When Ca3B2P4 in C2/c is calculated with r2SCAN meta-GGA, the mass per unit volume is 2.63 g/cm^3, the formation energy ΔE_cp relative to the most competing phases is 236 meV atom⁻¹ and the cohesive energy is 4.33 eV/atom.

When Cs2Zr7Ta2C6Bi4 in R-3 is calculated with r2SCAN meta-GGA, the average volume per atom is 22.3 Å³/atom.

We ran r2SCAN meta-GGA on a (0001)-oriented W7Ba9O27 surface in R-3m (remark: on the first side of (0001), next to O) and found that its E_ads(dissociated H2, adjacent fragments, r2SCAN) is 1.33 eV.

We ran r2SCAN meta-GGA on CdAg2SiS4 in I-4 and found that its bulk modulus B_0 is 62 GPa.

When TaCr11Ca12O48 in C222 is calculated with r²SCANh, the mass per unit volume is 3.37 g/cm^3 and the formation energy ΔE_cp relative to the most competing phases is 40 meV atom⁻¹.

When MnP-type rhodium germanide is calculated with r2SCAN meta-GGA, the average volume per atom is 15.1 Å³/atom. Experimentally, it has a volume of 15.01 Å³/atom (diffraction).

We ran r2SCAN meta-GGA on AlPtHo4 in F-43m and found that its bulk modulus B_0 is 71 GPa.

We ran r2SCAN meta-GGA on β-silver orthovanadate and found that its net magnetic moment μ is 0.00 μB per atom.

When Cu3TaPdTe4 in P-43m is calculated with r²SCAN+rVV10, the mass per unit volume is 7.50 g/cm^3, the formation energy ΔE_cp relative to the most competing phases is 150 meV atom⁻¹ and the cohesive energy is 4.07 eV/atom.

We ran HSE06 hybrid DFT on ZnSr2Ge2OSe6 in P-421m and found that its computed minimum direct energy gap is 2.56 eV.

We ran r2SCAN meta-GGA on the (011) surface of W2C in Pnnm and found that its surface energy σ is 2.46 J/m^2.

When Zr2O5H2 in P21/c is calculated with r2SCAN meta-GGA, the electronic part of the relative permittivity at the r²SCAN level is 4.24.

When KNaTaNbO6 in P42mc is calculated with r2SCAN meta-GGA, the computed bandgap energy is 2.36 eV.

We ran r²SCAN+rVV10 on In8SbP7 in F-43m and found that its bulk modulus B_0 is 66 GPa.

We ran r2SCAN meta-GGA on a (310)-oriented κ-carbide AlCo3C surface and found that its surface energy σ is 2.31 J/m^2.

We ran r2SCAN meta-GGA on a (130)-oriented Ta3TiSi2 surface in Cmmm and found that its surface energy σ is 2.70 J/m^2.

We ran r2SCAN meta-GGA on Ga23Ru8Mg in Cm and found that its formation energy is -0.31 eV/atom.

We ran r2SCAN meta-GGA on Ir8Nb in I4/mmm and found that its mass per unit volume is 20.73 g/cm^3, its formation energy ΔE_cp relative to the most competing phases is 53 meV atom⁻¹, its cohesive energy is 7.30 eV/atom and its electronic density of states at the Fermi level N(E_F) is 0.76 per eV per atom.

We ran r2SCAN meta-GGA on PbYO in P4/nmm and found that its shear modulus μ is 32 GPa and its elastic modulus is 84 GPa.

We ran r2SCAN meta-GGA on MgNi2O5 in Cmcm and found that its shear modulus μ is 34 GPa and its elastic modulus is 90 GPa.

When the (0001) surface of Ba2BiI in R-3m is calculated with r2SCAN meta-GGA, the VBM depth below vacuum is 4.11 eV.

We ran r2SCAN meta-GGA on Sc2CS in P63/mmc and found that its average volume per atom is 15.3 Å³/atom.

When gadolinium oxyhydroxide in P21/m is calculated with r2SCAN meta-GGA, the mass per unit volume is 6.81 g/cm^3, the formation energy ΔE_cp relative to the most competing phases is -27 meV atom⁻¹ and the cohesive energy is 5.79 eV/atom.

When Mg4PI5 in P21/m is calculated with r2SCAN meta-GGA, the mass per unit volume is 3.97 g/cm^3, the formation energy ΔE_cp relative to the most competing phases is 44 meV atom⁻¹ and the cohesive energy is 2.73 eV/atom.